DFT results

When a neutral phosphorus vacancy (VP) in LiMnPO4 (space group Cmcm, No. 63) (28-atom cell, from the pure elements) is calculated with DFT (PBEsol) (remark: not the ground state), the defect formation energy is 6.25 eV.
We ran r2SCAN meta-GGA on a neutral nickel vacancy (VNi) in Ir3NiSi2 (space group P-4m2, No. 115) (24-atom cell) and found that its density of states within about 0.4 eV of the Fermi level is 0.634 states/eV per atom.
We ran HISS on the (001) surface of Ni8Al (space group I4/mmm, No. 139) (7.0 Å film) (remark: doubtful: the run may have ended in a false, metastable or unconverged electronic or spin state) and found that its work function is 4.08 eV.
We ran r2SCAN meta-GGA on Pd8Al2Sb (space group C2/m, No. 12) and found that its density of states within about 0.4 eV of the Fermi level is 0.382 states/eV per atom.
We ran PET-OMAD-S (machine-learned potential) on Cd2HgSe2Te (space group P3m1, No. 156) and found that its bulk modulus is 46 GPa.
We ran DFT-LDA on chalcostibite CuSbS2 (space group Pnma) and found that its theoretical widest gap near the Fermi level is 0.690 eV and its theoretical gap between filled and empty levels is 0.690 eV. As measured, it has an optical gap of 1.4 eV (taken as an indirect edge, at an unstated temperature, by diffuse reflectance, on a powder).
When phosphorus replacing carbon (P_C) (next to 3 Ta and 3 V) in Ta3V2C5 (space group C2/m, No. 12) (1 in 15) is calculated with HSE06 hybrid DFT, the density of states within about 0.4 eV of the Fermi level is 0.223 states/eV per atom.
When iron replacing cobalt (FeCo) in Mg2Co3Ga (space group R-3m, No. 166) (1 in 12) is calculated with HSE06 hybrid DFT, the density of states within about 0.4 eV of the Fermi level is 0.300 states/eV per atom, the spin polarisation near the Fermi level is -8.63 %, the net spin moment of the cell is 21.23 μB and the largest spin moment on one atom is 2.854 μB.
When TaMo2C2 (space group P4/mbm) is calculated with HSE06 hybrid DFT, the theoretical band gap is 0.00 eV.
We ran r2SCAN+D3(BJ)-ATM on a neutral Ti interstitial in TiPt5P (space group P4/mmm) (28-atom cell) and found that its density of states within about 0.4 eV of the Fermi level is 0.791 states/eV per atom.
We ran PET-OMat-S (machine-learned potential) on a neutral platinum-on-palladium antisite defect (PtPd) in a sheet of Pt3PdSe8 (48-atom cell, from the pure elements) and found that its defect formation energy is -0.45 eV.
When ZrNi2Te3 (space group P21/m) is calculated with rev-vdW-DF2, the density of states within about 0.4 eV of the Fermi level is 0.812 states/eV per atom.
We ran HSE06 hybrid DFT on vanadium replacing niobium (site 1 of 2) in TiNb3Mo4 (space group Pmmm, No. 47) (1 in 12) (remark: doubtful: the cells may differ in a second way, such as a distortion that only some of them made, so their differences needn't come from the stated change) and found that its density of states within about 0.4 eV of the Fermi level is 0.816 states/eV per atom.
We ran vdW-DF-cx on carbon replacing nitrogen (CN) in Sc3N2 (space group R-3m, No. 166) (1 in 14) (remark: doubtful: it includes the strain energy of another functional's geometry) and found that its substitution energy is 3.22 eV.
We ran DFT-LDA on the (100) surface of In2Al3P3As2 (space group Imm2, No. 44) (8.1 Å film) (remark: doubtful: it includes the strain energy of another functional's geometry) and found that its surface energy is 0.86 J/m².
We ran optPBE-vdW on Mg substituting for Cu in T′-La2CuO4 (space group I4/mmm) (1 in 5) and found that its density of states within about 0.4 eV of the Fermi level is 0.096 states/eV per atom.
When the (010) surface of ordered In0.5Al0.5Sb (space group Cm, No. 8) (5.6 Å film) is calculated with DFT (PBEsol), the work function is 4.33 eV.
We ran optB88-vdW on a (100) film of CaAgCuSi2 (about 8 Å thick, with Cd for the outermost Ag) and found that its density of states within about 0.2 eV of the Fermi level is 0.333 states/eV per atom.
When Mn3CrGa2 (space group Amm2, No. 38) is calculated with DFT (PBEsol), the density of states within about 0.4 eV of the Fermi level is 0.846 states/eV per atom and the energy of mixing from Mn2Ga and Cr2Ga in the I4/mmm structure is -14.95 meV/atom.
When zinc replacing nickel (ZnNi) (site 5 of 5) in PtNi12Sb3 (space group P4/mmm, No. 123) (8.33% Zn) is calculated with HSE06 hybrid DFT, the density of states within about 0.4 eV of the Fermi level is 0.533 states/eV per atom.
We ran r2SCAN meta-GGA on a neutral cobalt-on-yttrium antisite defect (CoY) in YMnCo4 (space group F-43m, No. 216) (24-atom cell) and found that its mean outward shift of the defect site's first shell of neighbours is -0.123 Å and its largest shift of a host atom is 0.293 Å.
When a neutral nitrogen vacancy (VN) (site 1 of 3) in Zr7C2N5 (space group C2/m, No. 12) (42-atom cell, from the pure elements) is calculated with SevenNet-l3i5 (machine-learned potential), the defect formation energy is 2.88 eV.
When a neutral zinc-on-silver antisite defect (ZnAg) (site 2 of 3) in SrAg6Zn6 (space group C2/m, No. 12) (26-atom cell, from the pure elements) is calculated with DFT (PBEsol), the defect formation energy is -0.01 eV.
When a (10-10) film of Cs2LaAgI6 (about 7 Å thick) is calculated with r2SCAN meta-GGA, the electron affinity is 2.30 eV.
We ran DFT (PBEsol) on TaNbMnB4 (space group Imm2, No. 44) and found that its net moment is 0.30 μB per atom.
We ran r2SCAN meta-GGA on the (110) surface of TaSe4 (space group P4/mcc, No. 124) (8.3 Å film) and found that its mean distance to the nearest neighbour is 2.467 Å, its distance between the film's outermost nuclei is 8.055 Å and its shortest distance between two atoms is 2.334 Å.
We ran r2SCAN-L on rhenium replacing manganese (ReMn) in MnFeSi2 (space group Fm-3m, No. 225) (1 in 8) (remark: doubtful: it includes the strain energy of another functional's geometry) and found that its substitution energy is 0.91 eV.
When Ba2Al (space group C2/m, No. 12) is calculated with PET-MAD-S 1.6 (machine-learned potential), the energy of formation is -0.16 eV per atom.
We ran vdW-DF-cx on a (010) film of ScBiS2 (about 7 Å thick ({11-20} on the underlying hexagonal axes)) (remark: doubtful) and found that its density of states within about 0.2 eV of the Fermi level is 0.116 states/eV per atom.
When the (010) surface of YWO4 (space group Cmmm, No. 65) (13.8 Å film) is calculated with DFT (PBEsol), the surface energy is 0.61 J/m².
When sulfur replacing bromine (SBr) in PtCl2Br2 (space group P-1, No. 2) (1 in 14) is calculated with rVV10, the lattice constant a is 3.759 Å, the lattice constant b is 5.632 Å, the lattice constant c is 5.803 Å, the mean distance from the doped site to its 2 nearest neighbours is 2.348 Å and the change in volume per atom is -0.696 %.
We ran HSE06 hybrid DFT on the (11-20) surface of Ru5Pt (space group P-6m2, No. 187) (5.4 Å film) (remark: doubtful: it includes the strain energy of another functional's geometry) and found that its surface energy is 3.33 J/m².